Computed values

Crystal; Symmetry; System; Method; Result; measured
rock salt gallium nitride; Fm-3m; -; r²SCAN; "a-axis lattice constant 4.217 Å; density ρ 7.416 g cm⁻³; mean nearest-neighbor separation 2.108 Å; average distance d_avg from N to the 6 nearest atoms 2.108 Å"; GaN (hexagonal, P63mc): density 6.109 g/cm³ (single crystal)
TiIrZnAl; F-43m; -1% uniaxial strain along [111]; r²SCAN; "a-axis lattice constant 6.109 Å; density ρ 9.688 g cm⁻³; mean nearest-neighbor separation 2.619 Å; shortest bond length from Al to its first coordination sphere 2.617 Å; longest center-to-vertex distance in the Al coordination polyhedron 2.654 Å; mean strain normal to the load axis 0.230 %"; -
NbPd4; I4/m; under biaxial strain of -1% in the (001) plane; r²SCAN; "a-axis lattice constant 6.232 Å; c-axis length 3.899 Å; density ρ 11.37 g cm⁻³; mean nearest-neighbor separation 2.759 Å; shortest bond length from Nb to its first coordination sphere 2.762 Å; longest center-to-vertex distance in the Nb coordination polyhedron 2.790 Å"; -
Rb3BAs2; C2/c; -; r²SCAN; "a-axis lattice constant 9.790 Å; unit-cell parameter b 9.471 Å; c-axis length 9.680 Å; density ρ 3.310 g cm⁻³; mean nearest-neighbor separation 2.597 Å; conventional unit cell angle β 111.2 deg"; a = 9.772, b = 9.443, c = 9.649 Å (on the paper's own axes), density 3.334 g/cm³ (monoclinic, single crystal, X-ray density)